- Cu₂F₁₂Sr₂V (space group P1̄): r2SCAN+U theoretical band-gap energy 1.62 eV
- Ga₂GeN₄Zn (space group I4̄2m): HSE06 hybrid DFT theoretical band-gap energy 2.99 eV; vs measured: Ga2GeN4Zn (alloy, P63mc): band gap 3.02 eV
- Ag2BeSnTe4 (space group I-42m): HSE06 with spin-orbit coupling theoretical band-gap energy 0.06 eV
- CrNiS₄Ti (space group Imma): r2SCANh theoretical band-gap energy 0.00 eV